Computed values

| Formula | Symmetry | System | Functional | Remark | Calculated VBM–CBM gap [eV] | experiment |
|---|---|---|---|---|---|---|
| monoclinic Ag2 Cu3 In1 Sn2 | Pm, #6 | - | WC | - | 0.0 | - |
| NaCl-type gadolinium bismuthide | - | +1.6% (111) biaxial strain, out-of-plane dimension fixed | r²SCAN+D4 | - | 0.0 | - |
| orthorhombic Al1 Ga3 P4 | Amm2, #38 | ε_biax = -0.75% in the (001) plane | GW (G₀W₀@PBE) | - | 2.1 | - |
| monoclinic Ge1 O8 Si3 | P2/m, #10 | ε = -3.6% along [100], all other strain components zero | PBE | - | 3.9 | - |
| hexagonal Mo1 Se4 W1 | P-6m2, #187 | - | WC | - | 0.9 | Mo0.5W0.5Se2 (monolayer, P63/mmc): optical gap 1.65 eV (monolayer, 12 K, photoluminescence) |
| rhombohedral La2 O6 W1 | R-3, #148 | - | PBE | - | 3.0 | - |
| zirconium molybdate | - | 2D sheet | PBE+D2 | - | 3.3 | - |
| trigonal Ga2 Se1 Te1 | P3m1, #156 | pressurized to 6 GPa | HSE06@PBE | - | 0.7 | GaTe0.5Se0.5 (alloy, monoclinic, C2/m): band gap 1.8 eV (nanostructure, photoluminescence) |
| rhombohedral Al2 Ga1 In2 Sb5 | R3m, #160 | [1-100] axis strained uniaxially by +1% | r²SCAN+rVV10 | doubtful: so small a gap may close between the k-points | 0.0 | - |
| monoclinic Hf1 Si4 Ti2 Zr1 | Pm, #6 | ε_biax = +2% in the (010) plane | PBEsol | - | 0.0 | - |
| Hg4SeTe3 | P3m1 | on the lattice of Cd4SeTe3 | HSEsol | - | 0.0 | - |
| Sn2ZnO3 | C2/m | - | HSE06@PBE | - | 2.0 | - |
| rhombohedral Bi1 Rb1 Se2 | R-3m, #166 | - | HSE06@PBE | - | 1.6 | - |
| cubic Al4 N1 P3 | P-43m, #215 | - | HSE06@PBE | - | 1.3 | - |
| orthorhombic Ge1 Hf3 O8 | Cmmm, #65 | - | HSE06@PBE | - | 4.1 | - |
| GaAlNP | R3m | at 5 GPa | AM05 | - | 0.0 | - |
| alpha-lithium oxide | - | ε_biax = -2% in the (111) plane | HSE06@PBE | - | 6.7 | unstrained Li2O (Fm-3m): band gap 8.0 eV |
| Nb1 O1 S1 | - | 2D sheet | revPBE | - | 0.0 | - |
| tetragonal As3 Ge5 | P4/mmm, #123 | P4/mmm ordering, 42% unlike pairs | r2SCAN | - | 0.0 | - |
| tetragonal Ag1 Ga2 Hf1 | P4/mmm, #123 | +3% (001) biaxial strain, out-of-plane dimension fixed | revTPSS | - | 0.0 | - |
| zinc aluminate spinel | Fd-3m, #227 | - | r2SCAN | - | 4.7 | - |
| trigonal titanium disulfide | P-3m1, #164 | ε_biax = +2% in the (0001) plane | r²SCAN+rVV10 | - | 0.2 | unstrained TiS2 (C6, P-3m1): optical gap 0.7 eV (298 K, Ti1+xS2, x near 0) |
| trigonal Al1 N2 W1 | P3m1, #156 | +3% (0001) biaxial strain, out-of-plane dimension fixed | PBEsol | - | 0.0 | - |
| tetragonal Al3 As2 N1 | I-4m2, #119 | - | HSE06@PBE | - | 1.0 | - |